Computed values

| crystal | symmetry | system | functional | remark | highest-frequency Γ mode without LO–TO splitting [cm^-1] | experimental value |
|---|---|---|---|---|---|---|
| ZrIr2As2 | I4/mmm | - | GGA-PBEsol | without LO-TO splitting | 294 | - |
| BeMgZn2S4 | P-42m | -0.5% biaxial strain in the (100) plane | r²SCAN | without LO-TO splitting | 487 | - |
| ordered Cd0.25Hg0.75Te | P-4m2 | in the unit cell of MgHg3Te4 | r²SCAN | without LO-TO splitting | 146 | - |
| Cu2CdSiSeTe3 | Cm | - | r²SCAN | without LO-TO splitting | 367 | - |
| aluminium monoxycarbide | P-4m2 | - | GGA-PBEsol | without LO-TO splitting | 798 | - |
| HfTiO4 | I-4m2 | - | GGA-PBEsol | without LO-TO splitting | 675 | - |
| RaAlInTe4 | I222 | - | r²SCAN | without LO-TO splitting | 309 | - |
| L12 ZrPt3 | Pm-3m | +0.75% biaxial strain in the (001) plane | GGA-PBEsol | without LO-TO splitting | 176 | - |
| rhombohedral Sb2Te3 | R-3m | -1.6% uniaxial strain along [1-100] | r2SCAN+D3(BJ) | without LO-TO splitting | 176 | unstrained Sb2Te3 (rhombohedral, R-3m): highest zone-centre phonon 165 cm⁻¹ (Raman spectroscopy) |
| BaSr4N2O2 | C2/m | - | r²SCAN | without LO-TO splitting | 445 | - |
| Ba2ReH7 | Cm | - | GGA-PBEsol | without LO-TO splitting | 1999 | - |
| Sn2Si2CGe3 | Amm2 | -3% strain applied along the [001] axis | r²SCAN | without LO-TO splitting | 535 | - |
| ZnIn4Sb4S | R3m | - | GGA-PBEsol | without LO-TO splitting | 291 | - |
| ordered Rb0.5K1.5S | P-4m2 | - | GGA-PBEsol | without LO-TO splitting | 184 | - |
| Ba2Ir2RhAuB4 | C222 | - | GGA-PBEsol | without LO-TO splitting | 633 | - |
| AuInSn | F-43m | - | GGA-PBEsol | without LO-TO splitting | 115 | - |
| D019 WCo3 | P63/mmc | -1% uniaxial strain along [0001] | GGA-PBEsol | without LO-TO splitting | 322 | - |
| BiCuSeTe | R-3m | - | GGA-PBEsol | without LO-TO splitting | 170 | - |
| Mg2Si | Fm-3m | +1.2% uniaxial strain along [001] | HSE | without LO-TO splitting | 278 | unstrained Mg2Si (Fm-3m): highest zone-centre phonon 267 cm⁻¹ (at 300 K) |
| HfSSe | P3m1 | -2.4% (0001) biaxial strain | rev-vdW-DF2 | without LO-TO splitting | 336 | - |
| TiCoSi | P-62m | [11-20] axis strained by +2.4%, remaining dimensions unchanged | r²SCAN | without LO-TO splitting | 442 | - |
| Ti4PdAu | Cmmm | - | GGA-PBEsol | without LO-TO splitting | 308 | - |
| H5NBr2 | Imm2 | at 6 GPa | r2SCAN+D3(BJ) | without LO-TO splitting | 3259 | - |
| ordered BaZn0.5Cd0.5 | P4/mmm | - | GGA-PBEsol | without LO-TO splitting | 99 | - |